Ca2NBr [#166] was studied in r²SCAN+rVV10, where its atomic volume equals 20.1 Å³ per atom. calcium neodymium ruthenium oxide (Ca2NdRuO6) [#7] was studied in r²SCAN, where its atomic volume equals 13.0 Å³ per atom. Within r²SCAN, CsTlSe2 [I4/mcm] is found to have an atomic volume of 34.9 Å³ per atom. palladium indium silicide (Pd4InSi) [#62] was studied in PBEsol, where its atomic volume equals 15.3 Å³ per atom. Within HSE06, gallium tin telluride (Ga2SnTe) [#122] is found to have an atomic volume of 30.1 Å³ per atom. Within HSE06+D3, cadmium zinc selenide (Cd2ZnSe3) [#44] is found to have an atomic volume of 25.7 Å³ per atom. Within r²SCAN, cobalt manganese silicide (Co2MnSi) [#123] is found to have an atomic volume of 10.9 Å³ per atom. Experiment gives Co2MnSi (Fm-3m) a volume of 11.09 Å³/atom (diffraction). tantalum cobalt silicide (TaCoSi) [#62] was studied in r²SCAN, where its atomic volume equals 13.0 Å³ per atom. Within r²SCAN, the Fe-Co-Ga compound Fe3Co4Ga [#123] is found to have an atomic volume of 11.4 Å³ per atom. Within r²SCAN+rVV10, Ag2InGaTe2Se2 [C2] is found to have an atomic volume of 28.8 Å³ per atom. Sr3(AsO4)2 [#166] was studied in HSE06, where its atomic volume equals 14.0 Å³ per atom. CuPdS2 [Pmna] was studied in r²SCAN, where its atomic volume equals 18.4 Å³ per atom. Cu2GeTeS2 [Cc] was studied in r²SCAN, where its atomic volume equals 20.8 Å³ per atom. MgSi7P10 [#1] was studied in r²SCAN, where its atomic volume equals 20.9 Å³ per atom. Within r²SCAN+rVV10, the In-Sn-Bi compound In2SnBi2 [#12] is found to have an atomic volume of 29.1 Å³ per atom. ScPd5Al2 [I4/mmm] was studied in r²SCAN, where its atomic volume equals 14.9 Å³ per atom.